Sr2Ag2Bi2Se3S3 (Pm), 1 + 1 superlattice by r²SCAN (remark: doubtful) => hole effective mass (harmonic mean over directions) 1.290 m0
Re4TaTi (F-43m) by GGA-PBEsol => density of states within about 0.4 eV of the Fermi energy 1.112 states/eV per atom
Al4YGd (F-43m), (1+1) SL by GGA-PBEsol => calculated bandgap 0.00 eV
MgCaGeSiN4 (P1), (2+2) SL by r²SCAN => cell volume per atom 11.9 Å3/atom
molybdenum dinitride (P-6m2) by RPA@r2SCAN => ΔE_f -0.20 eV atom⁻¹
AuPdLi (Imma), (1+1) SL by PET-MAD-S 1.6 (machine-learned potential) => shear modulus (VRH average) 41.45 GPa, modulus of elasticity (Hill average) 108.3 GPa, highest zone-center phonon frequency of the computed cell 279.8 1/cm, Hill-averaged Poisson ratio 0.306, polycrystalline longitudinal elastic wave velocity v_l 3.931 km/s, v_t (polycrystal) 2.077 km/s
AuRbC2 (P42/mmc) by GGA-PBEsol (remark: doubtful) => hole effective mass (harmonic mean over directions) 0.677 m0
CoSnPb (P4/mbm), 1 + 1 superlattice by MS-PBEl => calculated bandgap 0.00 eV
LiCuSiS3 (P1), 2 + 2 superlattice by SevenNet-0 (machine-learned potential) => ΔE_f -0.75 eV atom⁻¹
Gd3GaO (Pm-3m) by MACE-MPA-0 (machine-learned potential) => polycrystalline longitudinal elastic wave velocity v_l 4.142 km/s, v_t (polycrystal) 2.233 km/s, Debye temperature from elastic constants 264.7 K
Cu2La2Ba2Se3S3 (P-1), (2+2) SL by r²SCAN (remark: doubtful) => hole effective mass (harmonic mean over directions) 1.561 m0
cubic perovskite barium stannate by HSE => calculated bandgap 2.52 eV; vs measured: band gap 2.95 eV (cubic perovskite, single crystal, optical transmission)